vacancy-ordered double perovskite Rb2TeBr6 (space group Fm-3m) / DFT (r2SCAN) / lattice constant a 10.86 Å [observed: a = 10.713 Å (X-ray diffraction)]
ordered Hf₀.₅Zr₀.₅, (112̄0)-oriented film, ~8 Å thick, outermost Hf replaced by Mg / DFT (r2SCAN) / work function 3.3 eV
wurtzite InN (space group P63mc), (10-10) surface, 6.2 Å film / PET-OMat-S+D3(BJ) (machine-learned potential) / surface energy 1.4 J/m²
B₂NP (space group #160), (112̄0) surface plane, 8.7 Å thick / DFT (PBEsol) / surface energy 0.6 J/m²
AuCu3-type LaPd₃, (111) surface plane, 7.3 Å thick / DFT (PBE) / work function 3.6 eV
HfSi₂N₄ (space group #11) / GFN1-xTB (tight binding) / volume 13 Å³ per atom
ZrSnS₄ (space group #10) / DFT (r2SCAN) (remark: doubtful: it includes the strain energy of another functional's geometry) / energy of formation -1.1 eV per atom
ZrSSe (space group #160), ultrathin sheet, 3 monolayers / PBE+D3(BJ) (remark: doubtful) / ionization potential 5.8 eV
TiCrSb₂, (101̄0)-oriented film, ~14 Å thick, outermost Sb replaced by Bi / DFT (r2SCAN) (remark: doubtful) / density of states within about 0.2 eV of the Fermi level 0.426 states/eV per atom / spin polarisation near the Fermi level -33.52 % / largest spin moment on one atom 3.255 μB
AgCu, (001) film, about 9 Å thick / DFT-LDA / density of states within about 0.2 eV of the Fermi level 0.267 states/eV per atom
AgCuAl2 (space group P4mm) / PET-OMat-S (machine-learned potential) / volume 15 Å³ per atom
HfWSn₂Si₄O₁₆ (space group #115) / DFT (PBE) / energy of formation -2.3 eV per atom
LaLuO₃ (space group #156), (112̄0) surface plane, 3.8 Å thick / PBE+D3 / ionization potential 4.4 eV
Ti₂SO (space group #44), (010) surface plane, 9.2 Å thick / DFT (PBEsol) / work function 3.7 eV
InAlP2 (space group P-4m2), neutral P interstitial, 32-atom cell / r²SCAN+rVV10 (remark: doubtful) / net spin moment of the cell 0.000 μB / largest spin moment on one atom 0.000 μB
CoNi3 (space group Cmmm), neutral Ni vacancy (next to 2 Co and 10 Ni), 32-atom cell / DFT (PBEsol) / density of states within about 0.4 eV of the Fermi level 1.343 states/eV per atom / spin polarisation near the Fermi level -69.03 % / net spin moment of the cell 28.13 μB / largest spin moment on one atom 1.725 μB
ordered PtGe₀.₅Si₀.₅ (space group #14), (001) surface plane, 3.7 Å thick / DFT-LDA / work function 5.1 eV
Ti₂NiPtSi₂ (space group #115) / PBE0 / calculated band gap 1.5 eV
LaPt₂GeSi (space group #25), (010) surface plane, 10.8 Å thick / DFT (PBEsol) / work function 4.1 eV
NiSi₂ (space group #164) / DFT (PBEsol) / density of states within about 0.2 eV of the Fermi level 0.289 states/eV per atom / mean Fermi velocity 9.671 10⁵ m/s
TiNi3-type ThPd3 (space group P63/mmc) / DFT (r2SCAN) / density of states within about 0.4 eV of the Fermi level 0.213 states/eV per atom
Si (space group #12), (001) surface plane, slab thickness 11.1 Å, H-passivated / DFT (r2SCAN) / electron affinity 3.8 eV
CdSnF₆ (space group #148), Sb_{Sn} defect, biaxial ε∥ = +3% on (0001), doping level 1/4 / PBE+D3(BJ) / net spin moment of the cell 1 μB / largest spin moment on one atom 0.610 μB
TiSnS₃Se (space group #6) / DFT-LDA / density of states within about 0.2 eV of the Fermi level 0.257 states/eV per atom
InGaAl4N6 (space group Cm) / DFT (PBEsol) / mean distance from Ga to its 4 nearest neighbours 1.942 Å / mean distance from In to its 4 nearest neighbours 2.107 Å
monoclinic ZrO₂ (space group #14), (001) surface plane, 7.8 Å thick / DFT (PBEsol) / ionization potential 7.2 eV
cubic SrZrO3 (space group Pm-3m), Ta substituting for Zr, 1 in 8 / DFT-LDA (remark: doubtful) / substitution energy 1.9 eV
AuIn (space group P4/mmm), (110) surface, 10.7 Å film / DFT (PBE) / mean distance to the nearest neighbour 2.977 Å / distance between the film's outermost nuclei 8.045 Å / shortest distance between two atoms 2.977 Å
θ-Al2O3 (space group C2/m), (001) surface, 16.5 Å film / DFT (PBE) / calculated band gap 2.8 eV [observed: bulk Al2O3 (θ, C2/m): band gap 7.4 eV]
MgAg₂Al (space group #225), Au_{Ag} defect, substituted fraction x = 1/16 / DFT (PBE) / substitution energy -0.7 eV
ZrVAl₆ (space group #123) / PBE+rVV10L / density of states within about 0.4 eV of the Fermi level 0.570 states/eV per atom / spin polarisation near the Fermi level 24.62 % / largest spin moment on one atom 1.359 μB
Nb₃Co₃Ni₅ (space group #8) / DFT (r2SCAN) (remark: doubtful: it includes the strain energy of another functional's geometry) / energy of formation -0.1 eV per atom